[PBEsol] tetragonal barium palladium phosphide BaPd₂P₄ (space group I4/mmm): density of states within about 0.4 eV of the Fermi level = 0.272 states/eV per atom
[PBEsol] Sc2AgGa2 (space group C2/m) (remark: without LO-TO splitting): highest zone-center phonon frequency = 253 cm-1
[WC] La2Pt8NiPd (space group P-6m2): volume = 18 Å³/atom
[r2SCAN] hexagonal Mg-Ni compound MgNi (space group P6₃/mmc), (101̄0) facet, 12.9 Å thick film: mean distance to the nearest neighbour = 2.509 Å, distance between the film's outermost nuclei = 11.46 Å, shortest distance between two atoms = 2.249 Å
[PBEsol] Nb4ZnSnC2 (space group P-6m2), Cu substituting for Zn, 1 in 4: density of states within about 0.4 eV of the Fermi level = 0.496 states/eV per atom
[PBEsol] hexagonal Y-Pt-In compound Y₃PtIn₅ (space group P6̄2m): lowest optical phonon at the zone centre (negative if imaginary) = 71.87 cm⁻¹
[PBEsol] orthorhombic Nb-Ta-Mo-Ti compound Nb₆Ta₃Mo₂Ti (space group Immm): volume = 17 Å³/atom
[vdW-DF-cx] ordered GaTe₀.₅Se₀.₅, 2D sheet: ionization energy = 5.4 eV
[HSE03] orthorhombic Rb₂KOCl (space group Cmcm), (100) facet, 4.1 Å thick film: ionization energy = 2.4 eV
[LDA] monoclinic ruthenium rhodium telluride RuRhTe₄ (space group P2₁/c): density of states within about 0.4 eV of the Fermi level = 0.525 states/eV per atom
[r2SCAN+rVV10] Cr4BiSe8 (space group R-3m), neutral Cr vacancy (site 1 of 2), 26-atom cell, from the pure elements (remark: doubtful: it includes the strain energy of another functional's geometry): formation energy = 2.0 eV
[LDA] SrZnO2 (space group R-3m), (11-20) surface, 5.7 Å film: ionization energy = 4.7 eV
[PET-OMat-S (machine-learned potential)] α-Ta₂C (space group P3̄m1), Na_Ta, site fraction 1/18: substitution energy = 3.8 eV
[r2SCAN-L] trigonal BaMoSbO₆ (space group P312), (112̄0) facet, 10.8 Å thick film: electron affinity = 4.3 eV
[r2SCAN+D3(BJ)] orthorhombic lanthanum copper oxide LaCuO₃ (space group Pbcm), (010) facet, 12.6 Å thick film: ionization energy = 4.9 eV
[WC] Y2C electride (space group R-3m), (10-11) surface, 15.2 Å film: work function = 1.7 eV; vs measured: Y2C (R-3m): work function 2.9 eV (polycrystal, photoelectron spectroscopy)
[SevenNet-0 (machine-learned potential)] orthorhombic Pb₅CdSe₃Te₃ (space group Pmm2), Va_Te⁰ (site 3 of 3), supercell size: 24 atoms, reference: pure elements: formation energy = 1.0 eV
[HSE06] Mg2SeTe (space group R3m), Cl substituting for Se, 1 in 16: calculated widest gap near the Fermi level = 2.426 eV, calculated gap between filled and empty levels = 0.000 eV
[LDA] CaSn2Br6 (space group C2/m), sheet, 2 layers: ionization energy = 6.6 eV
[HSE06] KBaHgSb (space group F-43m), (110) surface, 14.4 Å film: mean distance to the nearest neighbour = 3.524 Å, distance between the film's outermost nuclei = 12.40 Å, shortest distance between two atoms = 3.437 Å
[HSE06] hexagonal Nb₂CSi (space group P6₃/mmc), (112̄0) facet, 8.0 Å thick film: density of states within about 0.2 eV of the Fermi level = 0.346 states/eV per atom
[vdW-DF2] Hf3CoSi3 (space group C2/m): density of states within about 0.4 eV of the Fermi level = 0.509 states/eV per atom
[r2SCAN] ScIn4N5, (100) film, about 7 Å thick ({310} on the underlying cubic axes), with Al for the outermost In: ionization energy = 5.0 eV
[HISS] RuPt2 (space group I4/mmm), neutral Ru-on-Pt antisite, 27-atom cell: density of states within about 0.4 eV of the Fermi level = 0.766 states/eV per atom